| crystal | space group | case | measured | method | remark | result |
|---|---|---|---|---|---|---|
| rhombohedral GaBP2 | R3m | substitutional silicon impurity at the gallium site (Si_{Ga}), 1 of 7 replaced | - | rev-vdW-DF2 | doubtful | ΔE_sub 0.56 eV |
| fcc Yb (001) | - | film thickness 16.1 Å | - | PBEsol | doubtful: it includes the strain energy of another functional's geometry | surface energy σ 0.64 J/m² |
| tetragonal ZrO2 (100) | - | film thickness 3.6 Å | - | PBE | - | valence band maximum below the vacuum level 6.25 eV |
| monoclinic BiSbSeTe2 | Cm | substitutional bromine impurity at the tellurium site (Br_{Te}) (site 1 of 4), 1 of 12 replaced | - | MACE-MPA-0+D3(BJ) (machine-learned potential) | - | ΔE_sub -0.70 eV |
| tetragonal Pd2SrAs2 | I4/mmm | substitutional silver impurity at the palladium site (Ag_{Pd}), 25% Ag substitution | - | TPSS | - | electronic DOS in a window of about ±0.4 eV centered on the Fermi energy 0.357 states/eV per atom |
| 2H-WS2 | - | 2D form, 4L | WS2 (R3m): electron affinity 3.62 eV (film, 1 layer, inverse photoemission with UPS) | rev-vdW-DF2 | - | electron affinity χ 4.26 eV |
| orthorhombic Zn2MgSe3 (010) | Imm2 | film thickness 6.1 Å | - | TPSS | - | calculated smallest direct gap 2.438 eV |
| β-Ga2Se3 (010) | Cc | film thickness 5.8 Å | - | PBEsol | - | valence band maximum below the vacuum level 5.53 eV |
| MoSSe | Pm | sheet, 1 layer | - | PBE+D3(BJ) | doubtful | valence band maximum below the vacuum level 6.01 eV |
| orthorhombic BiNaSSe | Pmn2_1 | - | - | PBE | - | unit cell dimension a 4.307 Å; length of lattice vector b 12.03 Å; cell parameter along the c axis 3.900 Å; ρ_calc 5.637 g cm⁻³; nearest-neighbor distance averaged over all atoms 2.862 Å; shortest interatomic distance d_min 2.781 Å |
| Si3N4 | - | (0001) film, about 7 Å thick, with P for the outermost N | - | PBE+D3(BJ) | - | valence band maximum below the vacuum level 5.78 eV |
| trigonal ZnMg2O3 | P-3m1 | neutral zinc monovacancy (V_{Zn}), supercell of 24 atoms | - | r2SCAN | - | total spin magnetic moment of the cell 2 μ_B; highest spin magnetic moment among all atomic sites 0.214 μ_B |
| trigonal NbTiCN | P3m1 | - | - | LDA | - | unit cell dimension a 2.988 Å; cell parameter along the c axis 5.187 Å |
| orthorhombic VHfO4 (100) | Cmmm | film thickness 6.5 Å | - | PBE | - | net magnetic moment μ 0.17 Bohr magnetons per atom |
| hexagonal BiNa3 (0001) | P6_3/mmc | film thickness 19.3 Å | - | LDA | - | electron affinity χ 2.50 eV |
| Ge2SiC | Cm | - | - | MACE-MPA-0 (machine-learned potential) | - | formation energy from the elements 0.42 eV/atom |
| zinc-blende AlP | F-43m | (110) surface, 5.8 Å film | bulk AlP (F-43m): band gap 2.5 eV (4 K, excitonic edge of the indirect gap) | PW91 | - | calculated VBM–CBM gap 0.37 eV |
| monoclinic InSc5N6 | P2/m | neutral scandium monovacancy (V_{Sc}) (site 1 of 3), supercell of 24 atoms | - | PBE | - | calculated width of the largest electronic gap close to E_F 1.124 eV; calculated HOMO-LUMO energy gap ΔE_HL 0.000 eV |
| tetragonal NiMo | P4/mmm | - | - | PBEsol | - | formation energy from the elements -0.01 eV/atom |
| GaB3Sb4 | P-43m | - | - | LDA | - | bulk modulus B 91 GPa |
| zinc-blende GaN | F-43m | - | C11 285 GPa (4.7 K, picosecond acoustics); GaN (F-43m): Young's modulus 293 GPa (film, Berkovich nanoindentation), C12 149 GPa (film, 515 nm, 295 K, surface Brillouin scattering), C44 157.7 GPa (film, 515 nm, 295 K, surface Brillouin scattering); GaN (P63mc): shear modulus 118 GPa, Poisson's ratio 0.23 (biaxial strain, survey of literature data, x-ray lattice strain) | r2SCAN | - | Voigt–Reuss–Hill shear modulus 112.7 GPa; Young's modulus E in the Hill approximation 283.8 GPa; elastic stiffness c11 284.5 GPa; elastic stiffness c12 152.8 GPa; elastic stiffness c44 161.4 GPa; Hill-averaged Poisson ratio 0.260 |
| In3Te2S | - | 2D form | - | HSE06@PBE | - | valence band maximum below the vacuum level 6.05 eV |
| trigonal SnSi2 (11-20) | P3m1 | d_slab = 8.3 Å, hydrogen termination | - | PBE | - | calculated VBM–CBM gap 1.23 eV |
| trigonal Al3As2Sb (11-20) | P3m1 | film thickness 4.1 Å | - | PBE | - | calculated VBM–CBM gap 1.72 eV |